First-principles data

Within CHGNet 0.3.0 (machine-learned potential), yttrium nickel boride (Y$_3$Ni$_{13}$B$_2$) (P6/mmm, hexagonal) (under biaxial strain of +0.5% in the (0001) plane) is found to have a V/N of 13 Å3/atom.
Within DFT (PBEsol), Sr2BiTaO6 (R-3) (+1% biaxial strain in the (0001) plane) is found to have a V/N of 15 Å3/atom.
Within r2SCAN meta-GGA, α-LiBi is found to have a V/N of 24 Å3/atom.
the Co-Fe-Pt compound Co$_4$FePt$_3$ (I4/mmm, tetragonal) (under biaxial strain of +3% in the (001) plane) was studied in PET-OMat-S (machine-learned potential), where its V/N equals 13 Å3/atom.
Si$_3$GeO$_8$ (R-3, rhombohedral) was studied in PET-OMAD-S+D3(BJ) (machine-learned potential), where its V/N equals 8 Å3/atom.
strontium lanthanum copper oxide (SrLaCuO$_4$) (I4mm, tetragonal) was studied in r2SCAN meta-GGA, where its V/N equals 13 Å3/atom.
Within PET-OMat-S (machine-learned potential), luzonite-type In3GaAs4 (P-43m) is found to have a V/N of 28 Å3/atom.
Within DFT (PBE), CuGaSSe (Pmm2, orthorhombic) (under biaxial strain of +2% in the (001) plane) is found to have a V/N of 21 Å3/atom.
Within DFT (PBE), hafnium cobalt silicide (HfCo$_2$Si$_2$) (I4/mmm, tetragonal) is found to have a V/N of 13 Å3/atom.
hafnium platinum silicide (HfPt$_3$Si$_4$) (Pm, monoclinic) (uniaxially strained by +0.8% along [100]) was studied in DFT (PBE), where its V/N equals 16 Å3/atom.
Within GFN1-xTB (tight binding), SiSn (P63/mmc) is found to have a V/N of 19 Å3/atom.
8H-carborundum (uniaxially strained by -0.75% along [11-20]) was studied in DFT (PBE), where its V/N equals 10 Å3/atom. In experiments on unstrained SiC (8-layer polytype, P63mc), the volume is 10.34 Å³/atom (diffraction).